Calculated properties

Ca4ZnCu5Al2 (space group Amm2) was studied in PBEsol, where its DOS within ~0.4 eV of E$_{F}$ equals 0.478 states/eV per atom, its Hill shear modulus equals 38.15 GPa, its Hill Young's modulus E$_{H}$ equals 96.27 GPa, its highest Gamma-point phonon wavenumber of the calculated cell equals 268.9 cm⁻¹, its ΔH$_{mix}$ relative to Ca$_{2}$Zn$_{3}$Al (P63/mmc) and Ca$_{2}$Cu$_{3}$Al (P63/mmc) equals -3.919 meV/atom and its ν (Hill average) equals 0.262.
Within PET-MAD-S 1.6 (machine-learned potential), NaLiRaSnSe4 (space group I-4) is found to have a V/N of 29.9 A^3/atom.
The point defect Li$_\text{Mo}$ in copper(II) molybdate-III (1 out of 4) was studied in r2SCAN+rVV10 (remark: not the ground state; doubtful: it includes the strain energy of another functional's geometry), where its substitutional energy equals 8.22 eV.
Within LDA, the (100) surface of ZrSnO4 (space group I-4m2) (9.9 Å film) (remark: doubtful: it includes the strain energy of another functional's geometry) is found to have a surface energy per unit area of 1.34 J/m².
Within PET-OMAD-S (machine-learned potential), MoRe$_{2}$Ti$_{5}$ (space group Pmm2) is found to have a Hill shear modulus of 60.55 GPa, a Hill Young's modulus E$_{H}$ of 160.5 GPa, a highest Gamma-point phonon wavenumber of the calculated cell of 283.4 cm⁻¹, a ΔH$_{mix}$ relative to Ti$_{5}$Mo$_{3}$ (Pmm2) and Ti$_{5}$Re$_{3}$ (Pmm2) of -16.81 meV/atom, a ν (Hill average) of 0.326 and a polycrystalline longitudinal sound velocity of 4.973 km s⁻¹.
Within mBEEF, Hf$_{2}$C (space group R$\bar{3}$m) (remark: doubtful: it includes the strain energy of another functional's geometry) is found to have a formation energy per atom of -0.73 eV atom⁻¹.
Within PET-OMat-S (machine-learned potential), PdCoRh$_{2}$Sc$_{4}$ (space group C2/m) is found to have a V/N of 16.9 A^3/atom.
Within PBEsol, MoCu$_{4}$SO$_{10}$ (space group Cm) is found to have a DOS within ~0.4 eV of E$_{F}$ of 0.415 states/eV per atom and a ΔH$_{mix}$ relative to Cu$_{2}$MoO$_{5}$ (C2/m) and Cu$_{2}$SO$_{5}$ (C2/m) of 8.113 meV/atom.
The point defect Pb$_\text{Pt}$ (next to 4 Mn, 6 Ni and 2 Pt) in Ni$_{4}$Pt$_{2}$FeMn (space group Pmm2) (1 out of 8) was studied in r2SCAN (remark: doubtful), where its net μ$_{spin}$ per cell equals 42.25 μB.
The point defect Si$_\text{As}$ (next to 3 Al and 1 Ga) in Al$_{5}$GaAs$_{3}$Sb$_{3}$ (space group P3m1) (1 out of 12) was studied in MACE-MPA-0 (machine-learned potential), where its substitutional energy equals 1.26 eV.
Within r2SCAN0, lutetium pyrosilicate (space group C2/m) is found to have a theoretical max. energy gap near E$_{F}$ of 7.631 eV and a theoretical energy separation between the highest filled and lowest empty states of 7.631 eV. Measurements on it find an optical gap of 7.15 eV (10 K, exciton peak in synchrotron VUV luminescence excitation).
Ge substituting for As (site 1 of 2) in K2Mo3As3 (space group P-6m2) (1 in 12) was studied in HSE06, where its DOS within ~0.4 eV of E$_{F}$ equals 0.308 states/eV per atom.
Ga$_{4}$NbTiV$_{4}$ (space group P4/m) was studied in rSCAN (remark: doubtful: it includes the strain energy of another functional's geometry), where its formation energy per atom equals -0.26 eV atom⁻¹.
The point defect P$_\text{N}$ (next to 1 Ti and 5 Zr) in ordered Zr$_{0.75}$Ti$_{0.25}$N (space group P$\bar{1}$) (1 out of 16) was studied in r2SCAN, where its a equals 3.233 angstrom, its lattice parameter b equals 5.582 angstrom, its c-axis length equals 5.582 angstrom, its average bond length at the dopant site (6 nearest neighbors) equals 2.431 angstrom and its ΔV/V (per-atom volumes) equals 3.421 %.
Within HSE06, the VZn$_{2}$AcN$_{4}$(100) surface (space group I$\bar{4}$2m) (d$_{slab}$ = 5.3 Å) is found to have a mean nearest-neighbor separation of 1.943 angstrom, a geometric slab thickness excluding atomic radii of 4.574 angstrom and a closest atom–atom distance of 1.763 angstrom.
The point defect Rb$_\text{Cs}$ (site 2 of 2) in Cs$_{2}$GeSe$_{4}$ (space group C2/m) (1 out of 12) was studied in optB88-vdW (remark: doubtful: it includes the strain energy of another functional's geometry), where its substitutional energy equals 0.19 eV.
Eu2Zn4Si3Ge (space group Amm2) was studied in PBEsol, where its B$_{0}$ equals 78 GPa.
Within HISS, the sodium peroxide(11$\bar{2}$0) surface (space group P6$_{3}$/mmc) (d$_{slab}$ = 9.2 Å) is found to have an electron affinity χ of 0.92 eV.
Ag$_{3}$K$_{3}$Sb$_{2}$ (space group R$\bar{3}$m) was studied in DD-RSH-CAM, where its theoretical VBM–CBM gap equals 2.01 eV.
Within r2SCAN, the point defect Ge$_\text{Nb}^{×}$ in C40 niobium digermanide (27 atoms per supercell) is found to have a mean outward relaxation of the nearest neighbours around the defect of 0.057 angstrom and a maximum change in position of a host atom of 0.257 angstrom.
Within EAM (force field), Ta3TiCu3 (space group P-6m2) is found to have a S-wave velocity of the polycrystalline material of 1.534 km s⁻¹ and a Debye temperature from elastic constants of 208.4 K.
Within r2SCAN+SOC, Sc substituting for Nb (6-fold site) in Nb3B2 (space group P4/mbm) (1 in 18) is found to have a substitutional energy of 1.12 eV.
The point defect Ag$_\text{i}^{×}$ in In$_{8}$CuAg$_{3}$ (space group P422) (24 atoms per supercell) was studied in r2SCAN, where its maximum change in position of a host atom equals 0.859 angstrom.
the CuW$_{4}$Ta$_{5}$(110) surface (space group P4/mmm) (d$_{slab}$ = 6.8 Å) was studied in HSE06, where its theoretical VBM–CBM gap equals 0.00 eV.
Within rVV10, vanadium on the Se site (site 2 of 2) in γ-gallium(II) selenide (space group R3m) (1 out of 14) (remark: doubtful: the run may have ended in a false, metastable or unconverged electronic or spin state) is found to have a net μ$_{spin}$ per cell of 1 μB and a maximum atom-resolved spin moment of 1.510 μB.
Within HSE06, the AlIr$_{2}$HfSr(100) surface (space group I$\bar{4}$m2) (d$_{slab}$ = 17.0 Å) (remark: doubtful: it includes the strain energy of another functional's geometry) is found to have a surface energy per unit area of 1.39 J/m².
the Zn$_{4}$Pt$_{5}$Fe(110) surface (space group P4/mmm) (d$_{slab}$ = 4.0 Å) was studied in r2SCAN, where its mean nearest-neighbor separation equals 2.622 angstrom, its geometric slab thickness excluding atomic radii equals 2.318 angstrom and its closest atom–atom distance equals 2.555 angstrom.
Within WC, As substituting for Pd in L12 TiPd3 (space group Pm-3m) (1 in 24) is found to have a DOS within ~0.4 eV of E$_{F}$ of 0.923 states/eV per atom.
The (101) surface of Rb2TeBr6 (space group I4/m) (12.4 Å film) was studied in HSE06, where its ionization energy equals 6.60 eV.
Within HISS, VIn$_{2}$O$_{5}$ (space group Cmcm) is found to have a theoretical VBM–CBM gap of 3.82 eV.
the GaZnAu$_{2}$La(100) surface (space group I$\bar{4}$m2) (d$_{slab}$ = 4.3 Å) was studied in r2SCAN, where its electron work function equals 4.12 eV.
Within HSE06+D3(BJ), Ge substituting for Ga in InGaSSe (space group C2/m) (1 in 6) (remark: doubtful: it includes the strain energy of another functional's geometry) is found to have a substitutional energy of 1.53 eV.